Computed values

SnZnAsP [Cc], (010) face, slab thickness = 8.1 Å | HSE06@PBE | calculated minimum vertical band gap 1.589 eV
wurtzite InP [P63mc], (11-20) face, slab thickness = 14.7 Å | HSE06@PBE | calculated minimum vertical band gap 1.628 eV; vs experiment: InP (P63mc): band gap = 1.42 eV (nanostructure, 300 K, photoluminescence)
TiGeO4 [Cmmm] | HSE03 | calculated minimum vertical band gap 2.530 eV
Al6As4SbP [Cm], (010) face, slab thickness = 12.3 Å | HSE06@PBE | calculated minimum vertical band gap 1.940 eV
alpha-GeSe, 2D sheet, layer number N = 1 | PBE0@PBE | calculated minimum vertical band gap 2.217 eV; vs experiment: GeSe (Pnma): smallest direct gap = 1.52 eV (nanostructure, 4 layers, diffuse reflectance)
CuSi2N3 [Cmc21], (110) face, slab thickness = 9.5 Å | DFT (r2SCAN) | calculated minimum vertical band gap 2.353 eV
TiO2 [P6222] | hybrid DFT (HSE06) | calculated minimum vertical band gap 5.167 eV; vs experiment: TiO2 (anatase, I41/amd): smallest direct gap = 3.5 eV
ordered Hf0.75Zr0.25SSe [Pm] | DFT-PBE | calculated minimum vertical band gap 0.670 eV
PbC2O4 [P-1] | rev-vdW-DF2 | calculated minimum vertical band gap 2.719 eV
Sc2Te3 [R-3m], 2D sheet, 2-layer slab | DFT (LDA) | calculated minimum vertical band gap 0.916 eV
AlGaS3 [C2/m], (001) face, slab thickness = 6.8 Å | HSE06@PBE | calculated minimum vertical band gap 3.333 eV
GaAl2SbAs2 [I-4m2] | HSE06@PBE | calculated minimum vertical band gap 1.659 eV
InGa2Al2As5 [R3m], (11-20) surface, 4.1 Å film | DFT-PBEsol | calculated minimum vertical band gap 1.808 eV
WSBr [F-43m], (001) face, slab thickness = 5.0 Å | HSE06@PBE | calculated minimum vertical band gap 1.091 eV
WS3 [P4/ncc], sheet, 2 layers | hybrid DFT (HSE06) | calculated minimum vertical band gap 1.628 eV
ordered W0.5Mo0.5Se2 [Pmmn], 2D sheet, 5-layer slab | r2SCAN+D3(BJ)-ATM | calculated minimum vertical band gap 1.421 eV; vs experiment: bulk W0.5Mo0.5Se2 (alloy, P63/mmc): smallest direct gap = 1.56 eV (optical absorption at room temperature)
alpha-quartz GeO2, (0001) face, slab thickness = 13.3 Å | hybrid DFT (HSE06) | calculated minimum vertical band gap 5.282 eV; vs experiment: bulk GeO2 (hexagonal, quartz type, P3121): band gap = 6.6 eV
Cd2SrSb2, thin film exposing the (11-20) face, thickness ≈ 9 Å, As substituted for the outermost Sb | WC | calculated minimum vertical band gap 0.454 eV
ZrO2, thin film exposing the (100) face, thickness ≈ 8 Å, S substituted for the outermost O | HSE06@PBE | calculated minimum vertical band gap 3.126 eV
ordered AlAs0.5Sb0.5 [P3m1], (11-20) face, slab thickness = 8.4 Å | GLLB-SC | calculated minimum vertical band gap 2.361 eV
ordered PbS0.5Se0.25Te0.25 [C2/m], (100) face, slab thickness = 14.1 Å | PW91 | calculated minimum vertical band gap 1.366 eV
BN [F-43m], (110) face, slab thickness = 6.4 Å | hybrid DFT (HSE06) | calculated minimum vertical band gap 4.013 eV; vs experiment: BN (hexagonal (layered), P63/mmc): smallest direct gap = 6.42 eV (film, 300 K, photocurrent excitation spectroscopy)
In2AlN3 [Imm2], (010) surface, 10.2 Å film | HSE06@PBE | calculated minimum vertical band gap 1.690 eV
GeSiN2O [P21], (100) face, slab thickness = 9.6 Å | DFT (LDA) | calculated minimum vertical band gap 3.036 eV